DFT results

r2SCAN+rVV10 predicts that monoclinic SrCa3Pd2 (C2/m) has a ratio of absorption cross-section to particle volume for a small sphere suspended in water at wavelengths of 400 to 700 nm of 45 μm²/μm³ and a ratio of absorption cross-section to particle volume for a small sphere suspended in water at wavelengths of 700 to 1350 nm of 7.4 μm²/μm³.

r2SCAN+rVV10 predicts that triclinic PdTi2S6 (P-1) has an average electron effective mass of 0.55 m₀.

r2SCAN+rVV10 predicts that tetragonal Sn4AsSe3 (I4/mmm) has an electronic DOS at the Fermi energy of 0.34 per eV per atom.

r2SCAN gives tetragonal SrNi2Sn2O7 (I4/mmm) a mean local plus induced spin moment per Ni atom of 1.9 μ_B.

r2SCAN+rVV10 gives anti-Th3P4-type La4Bi3 a V/N of 34.2 Å³ per atom.

r2SCAN+U gives monoclinic V2F7 (C2/c) an E_form of -3.07 eV atom⁻¹.

r2SCAN predicts that orthorhombic CrIr (Pmma) has a total DOS at the Fermi energy calculated with SOC of 0.52 per eV per atom and a cohesive energy including spin-orbit coupling of 5.19 eV atom⁻¹.

r2SCAN shifted to the HSE06 gap gives rhombohedral KRh(SeO4)2 (R-3) a refractive index in the long-wavelength limit of 1.87, an electronic dielectric constant of 3.51, an optical constant n at 589 nm of 1.92, a long-wavelength birefringence of 0.027, a birefringence at 589 nm of 0.035 and a V_d of 27.

r2SCAN+U predicts that rhombohedral ZnMn(CO3)2 (R-3) has an average electron effective mass of 1.10 m₀.

HSE06 predicts that orthorhombic PrGaO3 (Pnma) (remark: 4f levels left out) has a calculated E_g (direct) of 5.57 eV.

r2SCAN+rVV10 predicts that monoclinic BaCaSb4 (Pm) has an E_form of -0.81 eV atom⁻¹.

r2SCAN+rVV10 gives CsBe2SbBr8 (R-3) a hole effective mass in the ab plane of 3.5 m₀ and a m_h* along c of 2.4 m₀.

r2SCAN+rVV10 gives C9H9NO2S (P-1) an average electron effective mass of 5.10 m₀.

r2SCAN predicts that orthorhombic PdAl7 (Cmcm) has a Pd 4d PDOS per atom integrated over occupied states of 9.3, an occupied Pd 4d band center relative to the Fermi level of -4.55 eV, an Al 3p PDOS per atom integrated over occupied states of 2.1 and an occupied Al 3p band center relative to the Fermi level of -4.62 eV.

r2SCAN shifted to the HSE06 gap gives tetragonal KAgMgF4 (I4mm) a refractive index in the long-wavelength limit of 1.51, an electronic dielectric constant of 2.27, an optical constant n at 589 nm of 1.52, a long-wavelength birefringence of 0.010, a birefringence at 589 nm of 0.011 and a V_d of 66.

r2SCAN predicts that tetragonal Ir2FeGa (P4/mmm) has an E_form of -0.33 eV atom⁻¹.

HSE06 gives orthorhombic La2NbO5 (Pnma) a calculated band gap in one spin channel of 4.62 eV.

r2SCAN+U gives monoclinic KFeGe2O6 (C2/c) a magnetic moment of 0.00 μ_B/atom.

r2SCAN predicts that orthorhombic La4MgFe (Immm) has a closest Fe–Fe contact distance of 2.35 Å, a closest La–Fe contact distance of 2.84 Å and a closest La–Mg contact distance of 3.57 Å.

r2SCAN gives orthorhombic Sc6NiIr5 (Cmmm) (remark: metallic, and in good metals electrons carry most of the heat) a Pugh ratio (K/G) of 2.50, a longitudinal sound velocity of 4.86 km/s, a shear wave velocity of 2.48 km/s, a v_m of 2.78 km/s, a Debye temperature θ_D of 326 K and a lower limit of lattice thermal conductivity of 0.85 W/(m·K).

r2SCAN predicts that monoclinic La2Sc3Ga4 (P21/c) has a Ga 4s PDOS per atom integrated over occupied states of 1.2, an occupied Ga 4s band center relative to the Fermi level of -5.97 eV, a Ga 4p PDOS per atom integrated over occupied states of 2.5 and an occupied Ga 4p band center relative to the Fermi level of -1.48 eV.

r2SCAN predicts that tetragonal SrMnAs2 (P4/nmm) has a density ρ of 5.24 g/cc.

r2SCAN gives cubic La6Pd13Cd4 (Im-3m) an interband ε_2 at 3 eV of 11 and an interband ε_2 at 5 eV of 6.6.

r2SCAN+rVV10 predicts that δ-CsSnI3 has a V/N of 43.4 Å³ per atom. In the lab, CsSnI3 (Pnma) shows a volume of 43.59 Å³/atom (300 K, diffraction).